Calculated properties

When NaLiTe in P63/mmc is calculated with r²SCAN+rVV10, the atomic volume is 24.3 Å^3/atom. In the lab, NaLiTe (Pnma) shows a volume of 25.07 Å³/atom (diffraction). When Au3Sb4Sr3 in I-43d is calculated with DFT (PBE), the atomic volume is 28.4 Å^3/atom. When Hf3Ni2CuAl3 in P-62m is calculated with DFT (r2SCAN), the atomic volume is 15.7 Å^3/atom. When S4TaTl3 in I-43m is calculated with optB86b-vdW, the atomic volume is 28.2 Å^3/atom. Experiment gives it a volume of 28.20 Å³/atom (diffraction). We ran HSEsol on silver bismuth telluride (AgBiTe2) in P3221 and found that its atomic volume is 28.5 Å^3/atom. In experiments on AgBiTe2 (P-3m1), the volume is 29.89 Å³/atom (diffraction). When Cl5CsTc in C2/m is calculated with r²SCAN+rVV10, the atomic volume is 27.1 Å^3/atom. When Fe(OH)2Cl·H2O in P1 is calculated with DFT (r2SCAN), the atomic volume is 11.2 Å^3/atom. We ran r²SCAN+rVV10 on Cs4NiO4Pd in C2/m and found that its atomic volume is 19.2 Å^3/atom. We ran r²SCAN+D4 on Li2O5SiZr in P4/nmm and found that its atomic volume is 10.9 Å^3/atom. We ran DFT (r2SCAN) on Rh4Si4Y in I4/mmm and found that its atomic volume is 14.7 Å^3/atom. When Ti3TaAl4 in I4/mmm is calculated with DFT (PBE), the atomic volume is 16.3 Å^3/atom. When F6Na2Th in P321 is calculated with r²SCAN+rVV10, the atomic volume is 12.8 Å^3/atom. When P4Se3S in Cmc21 is calculated with r²SCAN+D4, the atomic volume is 28.3 Å^3/atom. We ran DFT (r2SCAN) on Fe4O5 in Cmcm and found that its atomic volume is 9.7 Å^3/atom. In the lab, Fe4O5 (Cmcm) shows a volume of 9.94 Å³/atom (diffraction). When CdO3Po in P213 is calculated with r²SCAN+rVV10, the atomic volume is 15.2 Å^3/atom. We ran DFT (r2SCAN) on potassium octahydrotriborate (KB3H8) in Cmcm and found that its atomic volume is 9.7 Å^3/atom. Experiment gives it a volume of 10.25 Å³/atom (298 K, diffraction).